Computed values

Within PBEsol+D3, orthorhombic cadmium orthostannate is found to have a lowest zone-centre optic mode frequency (negative when imaginary) of 71.68 cm⁻¹.
Within r²SCAN, Au2Ag2Al [I4/mmm] (in the Pd2Ag2Al lattice) is found to have a mean nearest-neighbour distance of 2.695 Å and an average nearest-neighbor distance at the 13-coordinate Au site of 2.839 Å.
Within r²SCAN, NiPd5GeSi2 [Amm2] is found to have a room-temperature resistivity of 19.1 micro-ohm cm.
Within r²SCAN, LaNiCuZn [R3m] (on the lattice of YNiCuZn) is found to have a ρab (phonon-limited, 300 K) of 21.33 micro-ohm cm, a phonon resistivity ρph parallel to c at room temperature of 55.81 micro-ohm cm, a λep of 0.569 and an electron MFP at room temperature of 4.969 nm.
GeTiO4 [Cmmm] was studied in HSE, where its calculated smallest valence-to-conduction band gap at the same k-point equals 2.878 eV.
Within DFT-LDA, Sr2SeH2 [I4/mmm] (applied [110]–[001] shear of +2.25%) is found to have a calculated smallest valence-to-conduction band gap at the same k-point of 2.191 eV.
Sc2NiBi [Amm2] was studied in r2SCAN+rVV10, where its atomic volume equals 20.8 Å³ per atom.
Sc5Ir [C2/m] was studied in GGA-PBEsol, where its lowest zone-centre optic mode frequency (negative when imaginary) equals 92.93 cm⁻¹.
TiNi4Ga [Cmmm] was studied in SevenNet-0 (machine-learned potential), where its bulk modulus equals 186 GPa.
silver aluminum diselenide (AgAlSe2) [P3m1] was studied in r²SCAN, where its formation energy from the elements equals -0.65 eV/atom.
MnCaSe2 [R-3m] was studied in GGA-PBEsol (remark: not the ground state), where its lowest zone-centre optic mode frequency (negative when imaginary) equals 109.8 cm⁻¹.
Within r²SCAN, ordered Ba0.75Ca0.25Se [P4/mmm] (-4.5% [110] uniaxial strain, lateral dimensions fixed) is found to have a lowest zone-centre optic mode frequency (negative when imaginary) of 37.55 cm⁻¹, a mean clamped-ion dielectric constant of 4.960 and a polarization-averaged long-wavelength refractive index of 2.227.
W4Nb7Mo [I4/mmm] (in the Ta4Nb7Mo lattice) was studied in GGA-PBEsol, where its calculated energy band gap equals 0.00 eV.
Within HSE, ordered Hg0.2Zn0.8S0.2Se0.8 [R3m] (ε_biax = +1% in the (10-10) plane, all other strains zero) is found to have a calculated smallest valence-to-conduction band gap at the same k-point of 1.101 eV, a total energy per atom referenced to zero strain of 2.105 meV per atom and a mean biaxial stress (tension positive) of 1.391 GPa.
SiSeO [I2_12_12_1] was studied in GGA-PBEsol (remark: doubtful: the cell and its end members may not have kept one structure), where its ΔE_mix vs. I-42d SiO2 and I-42d SiSe2 equals 144.9 meV per atom.
Within optB86b-vdW, PtNiAl2 [Fm-3m] is found to have an atomic volume of 13.3 Å³ per atom.
Cd4SnSe5 [Imm2] was studied in MACE-MPA-0+D3(BJ) (machine-learned potential), where its formation energy from the elements equals -0.48 eV/atom.
Within PET-MAD-S 1.6 (machine-learned potential), BaAsPN4 [Cc] (remark: without LO-TO splitting) is found to have a highest Γ-point phonon frequency of 1017 cm⁻¹.
Within GGA-PBEsol, TiPtSi [F-43m] is found to have an atomic volume of 16.6 Å³ per atom.
Within HSE, Ti2AlSiGe [Imm2] (in the Hf2AlSiGe lattice) is found to have a lowest zone-centre optic mode frequency (negative when imaginary) of 66.64 cm⁻¹.
KNi2Se2 [I4/mmm] (at a pressure of 12 GPa) was studied in GGA-PBEsol, where its ρab (phonon-limited, 300 K) equals 61.51 micro-ohm cm, its phonon resistivity ρph parallel to c at room temperature equals 120.1 micro-ohm cm, its λep equals 0.768 and its electron MFP at room temperature equals 2.041 nm. Experiment gives KNi2Se2 (I4/mmm) at ambient pressure a resistivity of 350 μΩ cm (polycrystal, 295 K).
Within MACE-MPA-0 (machine-learned potential), In2GaAsSb2 [P3m1] is found to have a formation energy from the elements of -0.16 eV/atom.
Within DFT-LDA, α-PbO2-type germanium oxide (applied [001]–[010] shear of +5.4%) is found to have a calculated energy band gap of 2.09 eV. When unstrained GeO2 (rutile, P42/mnm) is measured, the band gap is 4.6 eV (single crystal, spectroscopic ellipsometry).
NbAs2 [C2/m] (+1.5% biaxial strain in the (100) plane) was studied in PET-OMat-S (machine-learned potential) (remark: without LO-TO splitting), where its highest Γ-point phonon frequency equals 260 cm⁻¹. In experiments on unstrained NbAs2 (monoclinic, C2/m), the highest zone-centre phonon is 300 cm⁻¹ (single crystal, 10 K, polarized Raman scattering).
CLYC (cesium lithium yttrium chloride) was studied in optB88-vdW, where its atomic volume equals 28.4 Å³ per atom. In the lab, it shows a volume of 28.82 Å³/atom (diffraction).
MgCd3S3Se [P3m1] (at 1 GPa) was studied in GGA-PBEsol (remark: without LO-TO splitting), where its highest Γ-point phonon frequency equals 324 cm⁻¹.
BiIn2SbTe6 [Pm] (-1.5% isotropic strain within the (001) plane) was studied in rVV10, where its atomic volume equals 33.5 Å³ per atom.
Within PBEsol+DMFT, Ni3Si [P63/mmc] is found to have a calculated energy band gap of 0.00 eV. Measurements on Ni3Si (Pm-3m) find a band gap of 0 eV (metallic, no gap).
Within GGA-PBEsol, VAu5 [Amm2] is found to have a near-Fermi-level density of states (DOS, window half-width ≈ 0.4 eV) of 0.731 states/eV per atom, a spin polarization around the Fermi energy of 30.35 %, a highest Γ-point phonon frequency of the simulation cell of 201.2 cm⁻¹ and a maximum spin magnetic moment on a single atom of 1.647 μ_B.
Within HSE, P4Te3 [R-3m] (remark: doubtful: it relaxed to a cell whose proportions differ from the given one's by over 8%) is found to have a formation energy from the elements of 0.31 eV/atom.
Within GGA-PBEsol, MnSnF6 [Fm-3m] (remark: not the ground state) is found to have a shear modulus (VRH average) of 28.34 GPa, an E_VRH of 75.87 GPa, an elastic stiffness coefficient c11 of 173.5 GPa, an elastic stiffness coefficient c12 of 30.77 GPa, an elastic stiffness coefficient c44 of 13.53 GPa and a maximum spin magnetic moment on a single atom of 4.304 μ_B.
Within r²SCAN, YSc2AlN4 [Cmmm] (ε_biax = +3.6% in the (010) plane, all other strains zero) is found to have a mean nearest-neighbour distance of 2.237 Å, a smallest first-neighbour distance of scandium of 2.272 Å and a maximum distance from Sc to its first-shell neighbors of 2.330 Å.